compound & symmetry & case & method & remark & result & experiment \\
\hline
orthorhombic V3SiC (110) & Cmcm, no. 63 & film 11.5 angstroms in thickness & r²SCAN+rVV10 & - & work function 3.86 eV & - \\
orthorhombic AgCNS & Pnnm, no. 58 & - & TM & - & theoretical widest gap near the Fermi level 2.221 eV; theoretical gap between filled and empty levels 2.221 eV & AgCNS (C2/c): band gap 3.4 eV (powder, nanostructure, diffuse reflectance) \\
orthorhombic MoAl2 (001) & Cmcm, no. 63 & film 5.5 angstroms in thickness & HISS & - & theoretical band gap 0.00 eV & bulk MoAl2 (phase not stated): band gap 0 eV (metallic, no gap) \\
monoclinic La2PtSi2 (010) & C2/m, no. 12 & film 4.3 angstroms in thickness & HSE03 & - & work function 2.44 eV & - \\
orthorhombic Cr16Si2Al9 & Fmm2, no. 42 & far configuration & PBEsol & - & density of states within about 0.4 eV of the Fermi level 0.795 states/eV per atom; interaction energy of the pair (negative for attraction) 0.091 eV & - \\
hexagonal Hf5NbN6 & P-6m2, no. 187 & oxygen atom occupying a nitrogen lattice site (site 3 of 3), substituted fraction x = 1/24 & PBEsol & - & substitution energy -0.94 eV & - \\
orthorhombic CuAl5 (110) & Pmmm, no. 47 & film 9.0 angstroms in thickness & LDA & - & theoretical band gap 0.00 eV & - \\
orthorhombic TiSi2C3 (100) & Imm2, no. 44 & film 9.4 angstroms in thickness & HSE06 & - & theoretical band gap 1.63 eV & - \\
Fe3Ir & - & (100) slab, ~8 Å thick ({0001} of the parent hexagonal lattice) & LDA & doubtful & work function 5.20 eV & - \\
tetragonal IrCo2Ni & P4/mmm, no. 123 & manganese atom occupying a cobalt lattice site, dopant: Mn, 6.25% & r2SCAN & - & lattice constant a 3.603 Å; lattice constant c 3.671 Å; mean distance from the doped site to its 12 nearest neighbours 2.597 Å; change in volume per atom 0.481 % & - \\
rhombohedral PbSnTe2 (11-20) & R3m, no. 160 & film 4.4 angstroms in thickness & PET-OMat-S (machine-learned potential) & - & surface energy 0.19 J/m² & - \\
orthorhombic CaZnSn (001) & Pnma, no. 62 & film 15.9 angstroms in thickness & PBEsol & - & density of states within about 0.2 eV of the Fermi level 0.305 states/eV per atom & - \\